Simulation summary

tetragonal NiAs<sub>2</sub>O<sub>4</sub> [P4<sub>2</sub>/mbc]
functional: r²SCAN+U
F<sub>vib</sub>(50 K): 65 meV/atom
F<sub>vib</sub>(100 K): 63 meV/atom
F<sub>vib</sub>(200 K): 53 meV/atom
F<sub>vib</sub>(298 K): 35 meV/atom
F<sub>vib</sub>(600 K): -55 meV/atom
F<sub>vib</sub>(1000 K): -230 meV/atom

AuNSr2 [R-3m]
functional: r2SCAN
remark: without LO-TO splitting
ω<sub>max</sub>(Γ): 365 cm^-1

CaNbO3 [Pnma]
functional: r2SCAN
intraband plasma frequency Ω<sub>p</sub>: 4.1 eV
root-mean-square Fermi velocity: 0.49 ×10⁶ m/s
N(E<sub>F</sub>) for both spins: 0.32 per eV per atom
λ<sub>e</sub>-ph: 0.35
transport EPC parameter: 0.40
phonon energy at which the cumulative transport electron-phonon coupling reaches half its total: 37 meV

monoclinic ErBO<sub>3</sub> [C2/c]
functional: r2SCAN
mean Er on-site force constant: 242 N/m
mean B on-site force constant: 493 N/m
mean O on-site force constant: 319 N/m

MnP-type MoAs [Pnma]
functional: r2SCAN
per cent change in a-axis length for a unit-cell volume change of 1 per cent: 0.38
percentage b-axis strain at 1% volumetric strain: 0.44
percent change in lattice parameter c per 1% change in volume: 0.18

orthorhombic GdSI [Pmmn], 600 K
functional: r²SCAN+rVV10
κ<sub>L</sub> along b: 1.2 W/(m·K)

cubic CoAl<sub>2</sub>O<sub>4</sub> [Fd-3m]
functional: PBEsol+U
static dielectric constant: 9
experimental value: static permittivity 9.34 (polycrystal, microwave dielectric measurement)

tetragonal AgAlGeO<sub>4</sub> [I-4]
functional: r2SCAN
remark: without LO-TO splitting
ω<sub>max</sub>(Γ): 884 cm^-1

orthorhombic Sr<sub>2</sub>BiAlS<sub>5</sub> [Cmc2<sub>1</sub>]
functional: r2SCAN
remark: signs depend on the cell's orientation
lattice contribution to the linear electro-optic coefficient r<sub>51</sub>: -4.73 pm/V
lattice contribution to the linear electro-optic coefficient r<sub>23</sub>: -2.66 pm/V
lattice contribution to the linear electro-optic coefficient r<sub>33</sub>: -1.49 pm/V
lattice contribution to the linear electro-optic coefficient r<sub>13</sub>: -1.60 pm/V
lattice contribution to the linear electro-optic coefficient r<sub>42</sub>: 0.33 pm/V

triclinic Ag<sub>4</sub>Hg<sub>3</sub>Sn<sub>2</sub>Se<sub>9</sub> [P1]
functional: r²SCAN and r²SCAN+rVV10
highest polar LO phonon frequency: 241 cm^-1

orthorhombic La<sub>3</sub>NS<sub>3</sub> [Pnma]
functional: r2SCAN
ΔH<sub>f</sub>: -2.3 eV atom⁻¹

C3F4 [Pbcn]
functional: r²SCAN+rVV10
F<sub>vib</sub>(50 K): 107 meV/atom
F<sub>vib</sub>(100 K): 105 meV/atom
F<sub>vib</sub>(200 K): 94 meV/atom
F<sub>vib</sub>(298 K): 77 meV/atom
F<sub>vib</sub>(600 K): -5 meV/atom
F<sub>vib</sub>(1000 K): -162 meV/atom

orthorhombic Ta<sub>3</sub>B<sub>4</sub> [Immm]
functional: PBEsol+SOC
root-mean-square Fermi velocity: 0.70 ×10⁶ m/s
logarithmic moment ω<sub>ln</sub> of the Eliashberg function: 30 meV
α²F(ω)/ω-weighted RMS phonon energy: 46 meV
electron-phonon coupling constant λ times mean square phonon energy: 740 meV²
λ-weighted median phonon energy: 22 meV
energy of the highest-frequency phonon mode: 98 meV

tetragonal Nb<sub>5</sub>Te<sub>4</sub> [I4/m]
functional: r2SCAN
remark: has imaginary modes; without LO-TO splitting
ω<sub>max</sub>(Γ): 242 cm^-1

rhombohedral AgSiP [R3m]
functional: r2SCAN
effective e<sub>33</sub> along the optimum direction: 0.25 C/m2
piezoelectric coefficient d<sub>33</sub> maximized over crystal orientation: 3.2 pC/N
maximum shear piezoelectric response d<sub>shear</sub>: 7.7 pC/N
magnitude of the hydrostatic piezoelectric strain constant: 0.2 pC/N
maximum longitudinal piezoelectric voltage coefficient: 29.0 mV m/N
square of the maximum thickness-mode electromechanical coupling factor: 0.2 %

monoclinic Ba<sub>2</sub>Ag<sub>2</sub>NpS<sub>5</sub> [C2/m], 300 K
functional: r²SCAN+rVV10
phonon frequency at 50% of cumulative κ<sub>lat</sub> (grain size 100 nm): 41 cm^-1
phonon frequency at 90% of cumulative κ<sub>lat</sub> (grain size 100 nm): 95 cm^-1

monoclinic Rb<sub>2</sub>GeS<sub>3</sub> [C2/m]
functional: r²SCAN and r²SCAN+rVV10
high-frequency dielectric constant: 3.47
ionic dielectric constant ε<sub>ion</sub>: 3.39
optical index n: 1.86
birefringence: 0.145
reflectivity below the band gap: 0.091
electronic contribution to the polarizability: 19.4 Å³ per formula unit

HfZrON2 [I4mm]
functional: r2SCAN
remark: signs depend on the cell's orientation
frequency-doubling coefficient d<sub>31</sub>: 2.78 pm/V
frequency-doubling coefficient d<sub>33</sub>: -2.14 pm/V

orthorhombic CoMnO<sub>4</sub> [Pmc2<sub>1</sub>], 300 K
functional: r²SCAN+U+rVV10
median speed of heat-carrying phonons along the lowest-κ direction: 1.8 km/s
median τ of heat-carrying phonons along the direction of lowest κ: 39 ps

rhombohedral ScF<sub>3</sub> [R-3c], negative charge carriers (e⁻)
functional: r²SCAN+SOC
Seebeck coefficient S at T = 600 K and doping concentration 1e+18 cm⁻³: -824 μV K⁻¹
Seebeck coefficient S at T = 600 K and doping concentration 1e+19 cm⁻³: -625 μV K⁻¹
Seebeck coefficient S at T = 600 K and doping concentration 1e+20 cm⁻³: -427 μV K⁻¹
Seebeck coefficient S at T = 600 K and doping concentration 1e+21 cm⁻³: -230 μV K⁻¹

In2SnTe4 [I-4]
functional: r²SCAN+rVV10 and r²SCAN
frequency of the strongest IR mode: 165 cm^-1
intensity of the strongest IR band: 648 km/mol
ΣI_IR: 1756 km/mol
highest polar LO phonon frequency: 182 cm^-1

MnP4O12 [P21]
functional: r²SCAN+U and HSE06
frequency of the strongest IR mode: 924 cm^-1
intensity of the strongest IR band: 3484 km/mol
ΣI_IR: 16880 km/mol
highest polar LO phonon frequency: 1373 cm^-1

KNa2GaO3 [Pnma]
functional: HSE06
high-frequency dielectric constant: 2.69
optical index n: 1.64
birefringence: 0.016
reflectivity below the band gap: 0.059
electronic contribution to the polarizability: 8.67 Å³ per formula unit

orthorhombic CaNb<sub>2</sub>O<sub>4</sub> [Pbcm], 300 K
functional: r2SCAN
lattice thermal conductivity κ<sub>L</sub> in the a direction: 34 W/(m·K)
κ<sub>L</sub> along b: 11 W/(m·K)
lattice thermal conductivity κ<sub>l</sub> in the c direction: 32 W/(m·K)